{"compound": "B2 AlRu", "space_group": "Pm-3m", "system": "-3% uniaxial strain along [111]", "method": "DFT (PBEsol)", "lattice constant a [Å]": 2.961, "volumetric mass density [g cm⁻³]": 8.197, "mean NN distance [Å]": 2.500, "minimum first-shell distance around Ru [Å]": 2.500, "largest Ru–ligand distance in the first coordination shell [Å]": 2.585, "⟨ε⊥⟩ [%]": 0.718, "experimental value": "unstrained AlRu (Pm-3m): a = 2.992 Å (diffraction); unstrained AlRu (CsCl type (B2), Pm-3m): density 7.87 g/cm³ (theoretical density)"}
{"compound": "cubic Sr₂FeI₆ (strontium iron iodide)", "space_group": "Fm3̄m", "system": "at a pressure of 2 GPa", "method": "DFT-LDA", "lattice constant a [Å]": 10.26, "volumetric mass density [g cm⁻³]": 6.103, "mean NN distance [Å]": 2.760, "minimum first-shell distance around I [Å]": 2.512, "largest I–ligand distance in the first coordination shell [Å]": 2.512, "relative change in volume ΔV/V0 [%]": -4.928}
{"compound": "orthorhombic Eu₂Cu₃Si₅ (europium copper silicide)", "space_group": "Ibam", "method": "PBE+U", "lattice constant a [Å]": 10.11, "length of lattice vector b [Å]": 11.67, "lattice parameter c [Å]": 5.850}
{"compound": "SnSi5C6", "space_group": "R3", "method": "DFT (PBE)", "lattice constant a [Å]": 5.504, "lattice parameter c [Å]": 15.64, "volumetric mass density [g cm⁻³]": 4.021, "mean NN distance [Å]": 1.918, "minimum first-shell distance around Si [Å]": 1.874, "largest Si–ligand distance in the first coordination shell [Å]": 1.980}